First-principles data

[GLLB-SC] α-PbO (space group P4/nmm): calculated minimum direct energy gap = 3.772 eV; vs measured: smallest direct gap = 2.84 eV (300 K, optical absorption)
[PBE] AgCuS (space group Cmcm), (100) surface plane, 7.8 Å thick layer: calculated minimum direct energy gap = 1.714 eV; vs measured: bulk AgCuS (room-temperature orthorhombic (beta), Cmc21): band gap = 0.9 eV (optical diffuse reflectance)
[MS2] AlGa2P3 (space group P3m1), (11-20) surface plane, 3.8 Å thick layer: calculated minimum direct energy gap = 2.542 eV
[PBEsol] wurtzite AlAs (space group P63mc), (10-10) surface, 13.9 Å film: calculated minimum direct energy gap = 1.563 eV; vs measured: bulk AlAs (zincblende, F-43m): smallest direct gap = 3.03 eV (300 K, excitonic gap, photoluminescence)
[PBE+D3] AsClMg2 (space group R3m), (11-20) surface plane, 4.4 Å thick layer: calculated minimum direct energy gap = 2.071 eV
[r2SCAN+D3(BJ)] Li3N (space group P6/mmm), (10-10) surface, 12.5 Å film: calculated minimum direct energy gap = 1.431 eV
[optB86b-vdW] Ba2OS (space group R-3m), (11-20) surface, 4.1 Å film: calculated minimum direct energy gap = 2.018 eV
[HSE06@PBE] GaInS3 (space group R3c), (11-20) surface plane, 12.7 Å thick layer: calculated minimum direct energy gap = 2.438 eV; vs measured: bulk GaInS3 (P61): band gap = 2.73 eV (imaging spectroscopic ellipsometry)
[PBEsol] B3AlP2As2 (space group Cm), (010) surface, 6.8 Å film: calculated minimum direct energy gap = 0.680 eV
[r2SCAN+D3(BJ)] rock-salt ScN (space group Fm-3m), (001) surface, 6.8 Å film: calculated minimum direct energy gap = 0.530 eV; vs measured: bulk ScN (rock-salt, Fm-3m): smallest direct gap = 2.1 eV
[HSE06] Sb2STe2 (space group C2/m), (010) surface, 8.3 Å film (remark: doubtful: the cells may differ in a second way, such as a distortion that only some of them made, so their differences needn't come from the stated change): calculated minimum direct energy gap = 1.755 eV
[PBE] ordered Hg0.8Zn0.2Te (space group Imm2), (100) surface plane, 4.5 Å thick layer: calculated minimum direct energy gap = 1.501 eV
[PBE0@PBE] zinc-blende GaN (space group F-43m), (110) surface, 9.7 Å film: calculated minimum direct energy gap = 3.317 eV; vs measured: bulk GaN (cubic, F-43m): band gap = 3.3 eV
[HSE06] CdCl2 (space group Pnnm), (001) surface plane, 5.8 Å thick layer: calculated minimum direct energy gap = 3.850 eV; vs measured: bulk CdCl2 (R-3m): band gap = 6.4 eV (single crystal, near-normal-incidence reflectance)
[HSE06@PBE] rock-salt ZnO (space group Fm-3m): calculated minimum direct energy gap = 3.394 eV; vs measured: ZnO (P63mc): band gap = 3.2 eV (300 K)
[r2SCAN] O2Ti (space group P6_222), (11-20) surface plane, 9.5 Å thick layer: calculated minimum direct energy gap = 3.401 eV; vs measured: bulk O2Ti (anatase, I41/amd): smallest direct gap = 3.5 eV
[HSE06@PBE] zinc-blende CdSe, (110) surface plane, 6.5 Å thick layer: calculated minimum direct energy gap = 2.223 eV; vs measured: bulk CdSe (zincblende, F-43m): band gap = 1.7 eV (300 K)
[HSE06] Pb5Se4Te (space group C2/m), (110) surface, 8.2 Å film: calculated minimum direct energy gap = 1.440 eV
[HSE06@PBE] BaS2 (space group C2/c), (010) surface plane, 4.8 Å thick layer: calculated minimum direct energy gap = 3.117 eV
[HSE06] Bi2Sb2SeTe5 (space group C2/m), ultrathin sheet, 2 ML: calculated minimum direct energy gap = 0.682 eV
[PBEsol+U] layered perovskite LaLiO4Ti, (100) surface plane, 9.4 Å thick layer: calculated minimum direct energy gap = 2.818 eV
[HSE06@PBE] ordered W0.25Mo0.75S2 (space group Pm): calculated minimum direct energy gap = 1.723 eV
[HSE06@PBE] ordered Ge0.5Si0.5O2 (space group P2_1), (100) surface plane, 4.3 Å thick layer: calculated minimum direct energy gap = 6.348 eV
[PBEsol] O3Sc2 (space group C2/m): calculated minimum direct energy gap = 3.939 eV; vs measured: O3Sc2 (Ia-3): band gap = 6.0 eV (approximate)
[PBE] beta-NOTa, (001) surface plane, 5.1 Å thick layer: calculated minimum direct energy gap = 1.886 eV; vs measured: bulk NOTa (P21/c): smallest direct gap = 2.67 eV (powder, optical)
[WC] hexagonal O3TiZn: calculated minimum direct energy gap = 3.116 eV; vs measured: band gap = 3.06 eV
[HSE06@PBE] InP, slab cut parallel to the (110) plane, thickness of about 8 Å, with substitution of the outermost P by Sb: calculated minimum direct energy gap = 1.200 eV
[optB88-vdW] S2Se2TiZr (space group Pm) (remark: doubtful: the gap is so narrow that the bands may be crossed or inverted): calculated minimum direct energy gap = 0.225 eV
[HSE06] O5V2, slab cut parallel to the (010) plane, thickness of about 12 Å, with substitution of the outermost O by Se: calculated minimum direct energy gap = 1.944 eV
[HSE06@PBE] AlGaInN3 (space group P2_1): calculated minimum direct energy gap = 2.863 eV
[PBE] wurtzite CdTe (space group P63mc), (10-10) surface, 8.1 Å film: calculated minimum direct energy gap = 1.384 eV; vs measured: CdTe (P63mc): band gap = 1.47 eV (film, UV-Vis absorption)
[PBE] HfTiO4 (space group P2/c): calculated minimum direct energy gap = 2.954 eV